Computed values

SCAN+rVV10 predicts that Mg3ZnO4 (Pm-3m, cubic) (pressurized to 10 GPa) has a mean atomic volume of 8.8 Å³ per atom.
r2SCAN+rVV10 gives LaTiPt2Zn (I-4m2, tetragonal) a mean atomic volume of 19.6 Å³ per atom.
HSE06 gives La3AlC (Pm-3m) a density of states within about 0.4 eV of the Fermi energy of 0.502 states/eV per atom.
HSE06 gives Lu3InGaN5 (Imm2, orthorhombic) a max. Γ phonon freq. (computed cell) of 633.7 cm⁻¹.
r2SCAN gives Ge4Sn2S4TeSe (Cm, monoclinic) (-1% (001) biaxial strain) (remark: doubtful: it relaxed to a cell whose proportions differ from the given one's by over 8%) a computed E_g (direct) of 0.471 eV.
TM predicts that SnSiGe2 (R3m) (at 2 GPa) has a density of states within about 0.2 eV of the Fermi energy of 0.070 states/eV per atom.
PBEsol gives Cu3TaS2Te2 (Cmm2, orthorhombic) (+3% [010] uniaxial strain) a static dielectric constant κ of 8.5.
LAK predicts that Mn4Al3GaGe4 (I4mm) has a density of states within about 0.4 eV of the Fermi energy of 0.419 states/eV per atom, a spin polarization ratio near the Fermi energy of -9.06 % and a maximum local spin moment of 3.073 μ_B.
AM05 gives TaGe2 (Fddd, orthorhombic) (remark: doubtful: it includes the strain energy of another functional's geometry) a heat of formation of -0.27 eV atom⁻¹.
PET-OMat-S (machine-learned potential) predicts that AuCuInGaTeSe3 (P1, triclinic) has a VRH shear modulus G of 16.05 GPa, a Young's modulus (Voigt–Reuss–Hill average) of 42.88 GPa, a max. Γ phonon freq. (computed cell) of 219.8 cm⁻¹, an AuCuInGaTe4–AuCuInGaSe4 mixing energy (I-4 endmembers as reference) of 7.275 meV atom⁻¹, a Poisson's ratio ν_H in the Hill approximation of 0.335 and a polycrystalline longitudinal sound velocity of 3.220 km s⁻¹.
optB86b-vdW predicts that SrMg3SnN4 (Cm) (+2.25% biaxial strain in the (001) plane, other dimensions held) has a computed E_g (direct) of 0.981 eV.
SevenNet-0 (machine-learned potential) predicts that Sr2AuCoSi2 (P-4m2, tetragonal) (remark: not the ground state; doubtful: it relaxed to a cell whose proportions differ from the given one's by over 8%) has a mean atomic volume of 23.0 Å³ per atom.
LAK predicts that Nb2WAu2 (I4/mmm, tetragonal) has a mean atomic volume of 18.1 Å³ per atom.
HSE06 predicts that AgMg2GaO4 (I-42m, tetragonal) (+2.25% shear, axes [001] and [100]) has an avg. NN distance r_NN of 1.943 angstrom, a shortest O–neighbor distance in the first coordination shell of 1.849 angstrom and a distance from O to its farthest first-shell neighbor of 2.000 angstrom.
PBEsol predicts that MgCd3Se3Te (P3m1) (on the lattice of MgZn3Se3Te) (remark: without LO-TO splitting) has a highest phonon wavenumber at q = 0 (without LO–TO splitting) of 349 cm⁻¹.
In experiments on GaS (P63/mmc), the volume is 21.57 Å³/atom (diffraction). PET-OMat-S+D3(BJ) (machine-learned potential) gives GaS (R-3m, rhombohedral) a mean atomic volume of 21.5 Å³ per atom.
HSE06 predicts that Al3As2Sb (P31m, trigonal) (at the lattice parameters of Ga3As2Sb) has a computed band gap of 1.63 eV.
r2SCAN gives Ta2NbMn3Co3Ga3 (Imm2) a heat of formation of -0.18 eV atom⁻¹.
optB88-vdW predicts that AgGaSSe (R3m, rhombohedral) has a density of states within about 0.2 eV of the Fermi energy of 0.506 states/eV per atom.
LDA gives wurtzite BeTe (P63mc) a mean atomic volume of 21.4 Å³ per atom.
r2SCAN gives Ba2IrCu (R3m, rhombohedral) a lowest Γ-point phonon frequency excluding acoustic modes (imaginary reported as negative) of 55.69 cm⁻¹.
PBEsol gives 2H-CuAlO2 (P63/mmc) a heat of formation of -2.16 eV atom⁻¹.
r2SCAN0 predicts that CsZnAs (C2/m) (at 2 GPa) has a computed E_g (direct) of 2.742 eV.
PBEsol predicts that Ba2V2Se2OF2 (I4/mmm, tetragonal) (remark: not the ground state; doubtful: it relaxed to a cell whose proportions differ from the given one's by over 8%) has a net magnetization of 0.26 μB per atom.
PET-MAD-S 1.6 (machine-learned potential) gives Ba2Ca2SiGeS8 (Pm, monoclinic) (remark: doubtful: the cell and its end members may not have kept one structure) a BaCaGeS4–BaCaSiS4 mixing energy (P21/m endmembers as reference) of 0.826 meV atom⁻¹.
r2SCAN+D3(BJ) gives InAlSe2Te (Cm, monoclinic) (-0.8% (001) biaxial strain) a mean atomic volume of 25.7 Å³ per atom.
PBEsol predicts that Mo2CuAl9 (P312, trigonal) (remark: doubtful) has an e-ph resistivity at 300 K (I ∥ ab) of 209.0 μΩ·cm, a phonon-induced electrical resistivity in the c direction at 300 K of 181.8 μΩ·cm, an electron-phonon coupling constant λ of 2.121 and an electron mean free path at 300 K of 2.587 nm.
r2SCAN gives Ag2ZnSiTe4 (I-42m) a m_h* (harmonic average over directions) of 0.187 m_0.
HSE06 gives TaRhCo (P6_3/mmc, hexagonal) (+3% (0001) biaxial strain) (remark: without LO-TO splitting) a highest phonon wavenumber at q = 0 (without LO–TO splitting) of 275 cm⁻¹.
r2SCAN gives CaMnCoP2 (I-4m2) a heat of formation of -0.82 eV atom⁻¹.
LDA gives SrCO3 (Imm2, orthorhombic) (remark: doubtful) a m_h* (harmonic average over directions) of 3.528 m_0.
r2SCAN gives WNbC2 (Pmm2, orthorhombic) a heat of formation of -0.22 eV atom⁻¹.